Task: estimate the HSE06 result for orthorhombic uranium(V,VI) oxide (space group Cmmm, No. 65) (+2.25% biaxial (010) strain at constant perpendicular cell length) (remark: doubtful).
Answer: calculated band-gap energy 2.83 eV
As measured, U3O8 (Amm2) has a band gap of 1.89 eV (film, UV-vis spectroscopy).

Q: What does evGW0@r²SCAN give for monoclinic calcium disulphide (space group C2/c, No. 15)?
A: The calculated band-gap energy is 3.23 eV.